Calculated properties

| compound | space group | case | method | volume [Å^3/atom] | observed |
|---|---|---|---|---|---|
| WSiN2 | P3m1 | - | PBEsol | 10.3 | - |
| NaTlO2 | R-3m | - | MACE-MPA-0+D3(BJ) (machine-learned potential) | 13.6 | - |
| ScAuGa | P63mc | - | r2SCAN | 18.3 | - |
| ZrTi3O8 | C222 | - | LDA | 11.8 | - |
| TaRuRhAl | P4mm | - | r2SCAN | 14.5 | - |
| PtS | P42/mmc | - | rSCAN | 18.7 | volume 18.36 Å³/atom (diffraction) |
| ZrNb2C3 | P-3m1 | - | r2SCAN | 11.8 | - |
| Hf2Li | I4/mmm | - | r2SCAN | 20.9 | - |
| HAlO2 | Pmn21 | - | WC | 7.0 | volume 7.05 Å³/atom (diffraction) |
| Cs3KH4 | Pm-3m | - | LDA | 26.8 | - |
| Li2AgAl | F-43m | - | LDA | 14.5 | volume 16.00 Å³/atom (diffraction) |
| γ-TiAl | - | - | r2SCAN | 16.1 | - |
| rock-salt MgSe | Fm-3m | - | r2SCAN | 20.4 | - |
| Ta2RuAl5 | P4/mmm | - | r2SCAN | 15.5 | - |
| rock-salt ScP | - | - | PBE | 18.7 | volume 18.74 Å³/atom (diffraction) |
| α-NaFeO2-type KBiS2 | - | - | PBE | 28.2 | volume 27.18 Å³/atom (293 K, diffraction) |
| AlB2-type MgB2 | P6/mmm | -1.5% uniaxial strain along [11-20] | PBE | 9.5 | unstrained MgB2 (P6/mmm): volume 9.68 Å³/atom (diffraction) |
| NiCuAl2 | P4/mmm | - | PET-OMat-S (machine-learned potential) | 12.6 | - |
| alpha-GeTe | - | at 2 GPa | r2SCAN | 26.4 | GeTe (Fm-3m) at ambient pressure: volume 26.81 Å³/atom (diffraction) |
| GaAlN2 | R-3m | - | PBEsol | 8.9 | - |
| gamma-MoC | - | - | r2SCAN | 10.4 | - |
| cubic Rb2S | - | - | PBEsol | 37.7 | volume 37.31 Å³/atom (diffraction) |
| Cs2SiF6 | Fm-3m | - | PET-MAD-S 1.6+D3(BJ) (machine-learned potential) | 19.1 | volume 19.52 Å³/atom (diffraction) |
| Mo | Im-3m | - | r2SCAN | 15.6 | volume 15.59 Å³/atom (diffraction) |